PBEsol predicts that Ag₃VO₄ (space group P1̄) (remark: doubtful: it relaxed to a cell whose proportions differ from the given one's by over 8%) has an electron effective mass m* of 1.23 m_0.
Experiment gives MnSi (P213) a saturation moment per atom of 0.2 μB (cubic B20, single crystal, SQUID magnetometry). PBE gives B20 MnSi a net magnetization of 0.5 μB per atom.
r²SCAN+rVV10 gives Mg3SSeTe (space group P3m1) a hole conductivity effective mass (directional harmonic mean) of 0.498 m_0.
SevenNet-l3i5+D3(BJ) (machine-learned potential) predicts that Cd5HgZn2Se8 (space group P3m1) has a wavenumber of the lowest-lying optical phonon at the Brillouin zone centre (negative if imaginary) of 14.49 1/cm.